formula  symmetry  system  experimental value  functional  remark  result
α-Sn  Fd-3m  -  zone-centre TO phonon 197 cm⁻¹ (α-Sn, diamond structure, degenerate with LO), zone-centre LO phonon 6 THz (α, 90 K, inelastic neutron scattering)  rVV10  -  zone-center transverse-optic mode frequency ωTO 170 cm-1; ωLO(Γ) 170 cm-1
NaIn(TeO3)2  Pbca  -  volume 14.96 Å³/atom (298 K, diffraction)  revPBE+D3  -  average volume per atom 15.1 Å³/atom
alpha-MnSO4  -  -  volume 12.09 Å³/atom (diffraction)  BEEF-vdW  -  average volume per atom 12.7 Å³/atom
HfB2O5  P21/c  -  a = 4.384, b = 6.905, c = 8.973 Å (X-ray diffraction, on the paper's own axes)  r2SCAN+rVV10  -  cell length a 4.372 angstrom; b 6.895 angstrom; cell parameter along the c axis 8.950 angstrom; β 90.80 degrees
CsCl-type CsI  Pm-3m  -  a = 4.56 Å (CsCl type)  rev-vdW-DF2  -  cell length a 4.537 angstrom
ZrSe3  P21/m  -  -  PBE0  -  ion-clamped dielectric constant 7.31
ferroelectric LiNbO3  R3c  -  volume 10.62 Å³/atom (293 K, diffraction)  LDA  -  average volume per atom 10.2 Å³/atom
face-centered tetragonal In  -  -  C33 45.15 GPa (bct, single crystal, 300 K), C44 6.55 GPa (single crystal, 293 K), C66 12.1 GPa (body-centered tetragonal, single crystal, 298 K, adiabatic)  vdW-DF-cx  -  elastic stiffness coefficient c33 50.9 GPa; elastic stiffness coefficient c44 6.9 GPa; elastic stiffness coefficient c66 6.5 GPa
calomel (HgCl)  -  -  formation enthalpy -265 kJ/mol for Hg2Cl2 (298 K)  MACE-MPA-0 (a learned potential that was trained on PBE), at its own relaxed structure and not DFT's  -  enthalpy of formation -0.54 eV/atom
cubic CdIn2S4  -  -  static permittivity 17  LDA  -  low-frequency dielectric constant 13.2
Ba2BiInS5  Cmc2_1  -  volume 27.36 Å³/atom (293 K, diffraction)  B3LYP  -  average volume per atom 29.3 Å³/atom
MAX-phase Ti2GaN  -  -  a = 3 Å  SCAN  -  cell length a 2.988 angstrom; cell parameter along the c axis 13.222 angstrom
α-CdSO4  Pmn2_1  -  formation enthalpy -935 kJ/mol (298 K)  r2SCAN+D4  -  enthalpy of formation -1.58 eV/atom
Nb5Ge3  I4/mcm  -  -  r2SCAN-L  -  magnetic moment 0.00 μB/atom
clinopyroxene LiCrGe2O6  P2_1/c  -  -  HSE06+D3  -  aggregate shear modulus 66.2 GPa; E (polycrystalline average) 167 GPa; ν_iso 0.260; elastic stiffness coefficient c11 215 GPa; elastic stiffness coefficient c12 89.6 GPa; elastic stiffness coefficient c13 73.8 GPa
rutile RuO2  -  -  highest zone-centre phonon 716 cm⁻¹ (rutile, single crystal, B2g, highest of Raman-active modes only, Raman scattering)  optB88-vdW  without LO-TO splitting  ω_max(Γ) 693 cm-1
Mn2Mo3O8  P63mc  -  -  r2SCAN+rVV10  -  enthalpy of formation -2.14 eV/atom
NaH  Fm-3m  -  formation enthalpy -56.3 kJ/mol (at 298 K, from a table of selected values)  PBE0  -  enthalpy of formation -0.24 eV/atom
rocksalt SrTe  -  -  -  revPBE+D3  -  aggregate shear modulus 22.5 GPa; E (polycrystalline average) 55.8 GPa; ν_iso 0.241; elastic stiffness coefficient c11 92.6 GPa; elastic stiffness coefficient c12 7.4 GPa; elastic stiffness coefficient c13 7.4 GPa
roaldite (Fe4N)  -  -  formation enthalpy -10.9 kJ/mol, or -0.0226 eV/atom (298 K)  PET-OMat (a learned potential that was trained on PBE), at its own relaxed structure and not DFT's  -  enthalpy of formation -0.04 eV/atom
cubic SrF2  Fm-3m  -  highest zone-centre phonon 383 cm⁻¹ (fluorite, 300 K)  PBE+D3  without LO-TO splitting  ω_max(Γ) 280 cm-1
In6S7  P2_1/m  on the r2SCAN structure  band gap 0.64 eV (single crystal, electrical conductivity and Hall coefficient against temperature)  r2SCAN0  -  computed direct band gap 1.57 eV
MnGa4  Im-3m  -  -  rev-vdW-DF2  -  average volume per atom 17.4 Å³/atom
Pb2V2O5(SeO3)2  P-1  on the r2SCAN structure  Pb2V2O5(SeO3)2 (triclinic): band gap 2.39 eV  DD-r2SCANH with spin-orbit coupling  -  computed E_gap 4.21 eV
C15 ZrFe2  Fd-3m  -  bulk modulus 148.2 GPa (C15, 0.9% porosity, ultrasonic velocities)  PBEsol, Reuss's bound at 300 K, on the crystal relaxed again in that  -  B0 162 GPa
tetragonal rutile SnO2  -  -  static permittivity 13 (cassiterite, natural mineral, dielectric-liquid separation method)  r2SCAN+D4  -  low-frequency dielectric constant 11.1
Cr2AlC MAX phase  -  -  shear modulus 121 GPa (ceramic), Young's modulus 285 GPa (ceramic), Poisson's ratio 0.2  optB86b-vdW  -  aggregate shear modulus 135 GPa; E (polycrystalline average) 324 GPa; ν_iso 0.201; elastic stiffness coefficient c11 355 GPa; elastic stiffness coefficient c12 71.7 GPa; elastic stiffness coefficient c13 104 GPa
Y3Ga5O12 garnet  -  -  a = 12.273 Å  r2SCAN0  -  cell length a 12.208 angstrom
wurtz-stannite Cu2MgSiS4  -  -  -  revPBE+D3  -  enthalpy of formation -0.71 eV/atom
UO  Fm-3m  -  -  B3LYP  -  U spin moment 2.24 Bohr magnetons
monoclinic GaTe  -  -  -  revPBE+D3  the highest of several in any direction  ωLO(Γ) 274 cm-1
Ca2Mg5Si8O22(OH)2  C2/m  -  volume 11.03 Å³/atom (diffraction)  HSE06  -  average volume per atom 11.2 Å³/atom